Calculated properties

According to HSE06, rhombohedral Mg$_2$RhAl$_3$ in R$\bar{3}$m (at a pressure of 5 GPa) has an average volume per atom of 15.9 Å3/atom. At the MACE-MPA-0 (machine-learned potential) level, Be2Cd3Se4Te in Imm2 shows an average volume per atom of 25.5 Å3/atom. According to BEEF-vdW, Rh5Ag in Cmmm has an average volume per atom of 14.9 Å3/atom. At the r²SCAN level, HfTiZr2O2 in P1 (at 6 GPa) shows an average volume per atom of 14.5 Å3/atom. According to r2SCAN+D3(BJ), C18H14O2S2 in P-1 (at 2 GPa) has an average volume per atom of 9.1 Å3/atom. Measurements on C18H14O2S2 (P-1) at ambient pressure find a volume of 10.94 Å³/atom (293 K, diffraction). At the BEEF-vdW level, PdPt4Ni3 in I4/mmm shows an average volume per atom of 14.2 Å3/atom. At the PBEsol level, triclinic Be$_2$Ge$_2$PSbAs$_2$ in P1 (P1 ordering, 58% unlike pairs) (remark: doubtful: it relaxed to a cell whose proportions differ from the given one's by over 8%) shows an average volume per atom of 20.2 Å3/atom. According to HSE03, monoclinic Y$_4$CNS$_2$ in P2/m ((001) biaxial strain, ε = +1.6%) has an average volume per atom of 18.6 Å3/atom. According to r²SCAN, orthorhombic Ga$_2$AlN$_2$P in Imm2 has an average volume per atom of 13.7 Å3/atom. At the PBEsol level, rhombohedral Mg$_4$NiPd$_2$Ag in R$\bar{3}$m shows an average volume per atom of 15.6 Å3/atom. At the r²SCAN level, tetragonal Sr$_3$HfTiO$_7$ in I4mm ((110) biaxial strain, ε = +2.25%) shows an average volume per atom of 14.3 Å3/atom. According to HSE06, monoclinic Ca$_4$H$_6$BrCl in C2/m (+3% uniaxial deformation along [010]) has an average volume per atom of 14.9 Å3/atom. At the rev-vdW-DF2 level, RhSBr in P3m1 shows an average volume per atom of 20.5 Å3/atom. According to r²SCAN, monoclinic CaMg$_2$S$_3$ in C2/m has an average volume per atom of 19.4 Å3/atom. According to PBEsol, orthorhombic HgZnSn$_2$Sb$_4$ in Fmm2 has an average volume per atom of 32.6 Å3/atom. At the SCAN+rVV10 level, orthorhombic LuRu$_2$BP in Cmcm shows an average volume per atom of 14.4 Å3/atom. According to r²SCAN, orthorhombic SrMgSi in Pnma (+2% uniaxial deformation along [100]) has an average volume per atom of 25.6 Å3/atom. At the r2SCAN+SOC level, tetragonal Nb$_2$TaAu$_2$ in I4/mmm shows an average volume per atom of 17.6 Å3/atom. At the SevenNet-0 (machine-learned potential) level, NbNiMo4 in Cmmm shows an average volume per atom of 15.6 Å3/atom. At the PBEsol level, orthorhombic Cd$_3$BeS$_2$Te$_2$ in Pmm2 shows an average volume per atom of 26.1 Å3/atom. According to PBEsol, CoNiCuAl2 in P3m1 (at 12 GPa) has an average volume per atom of 12.0 Å3/atom. At the rev-vdW-DF2 level, BaCu2Bi4 in Cmmm shows an average volume per atom of 28.2 Å3/atom. At the HSE06 level, cubic MgZn$_3$Se$_4$ in P$\bar{4}$3m shows an average volume per atom of 24.0 Å3/atom. According to r²SCAN, orthorhombic AuTaS$_3$ in Cmcm (at a pressure of 16 GPa) has an average volume per atom of 16.5 Å3/atom.